Ni12AlP3 (P4/mmm, #123)
functional: DFT-r2SCAN
density of states within about 0.4 eV of the Fermi level: 0.735 states/eV per atom

PNO2F6 (C2/m, #12)
functional: MACE-MPA-0+D3(BJ) (machine-learned potential)
volume: 13.0 Å³ per atom

Cs2GeF2Br2Cl2 (Fmmm, #69)
functional: DFT-PBEsol
volume: 29.6 Å³ per atom

PdF2-type CoF2, all spins aligned parallel
functional: r2SCAN-L
density of states within about 0.4 eV of the Fermi level: 0.876 states/eV per atom
spin polarisation near the Fermi level: -99.90 %
largest spin moment on one atom: 2.704 μB
measured: CoF2 (rutile, P42/mnm): ordered moment = 2.57 μB (powder, for Co, neutron diffraction)

BiF3 (P63/mmc, #194)
functional: TASK
hole mass (harmonic mean over directions): 1.679 m_e

HfZr4N5 (I4/mmm)
functional: DFT (LDA)
volume: 11.5 Å³ per atom

V4CuTe8 (F-43m)
functional: PET-OMat-S (machine-learned potential)
bulk modulus: 44 GPa

2H-SrNiO3
functional: M11
theoretical band gap: 8.18 eV

WRu3CoSi5 (P4mm), +2.4% biaxial strain in the (001) plane, other dimensions held
functional: DFT-r2SCAN
density of states within about 0.2 eV of the Fermi level: 0.463 states/eV per atom
energy relative to the unstrained cell: 24.11 meV/atom
mean in-plane stress, positive in tension: 12.61 GPa

MoP (P63/mmc), -1% biaxial strain in the (0001) plane
functional: PET-OMat-S (machine-learned potential)
lowest optical phonon at the zone centre (negative if imaginary): 164.2 cm⁻¹

UNi4In (F-43m)
functional: DFT-PBEsol
volume: 13.8 Å³ per atom

AsOF (P21, #4), (010) in-plane biaxial strain of +0.5%
functional: rev-vdW-DF2
mean electron mass: 1.22 electron masses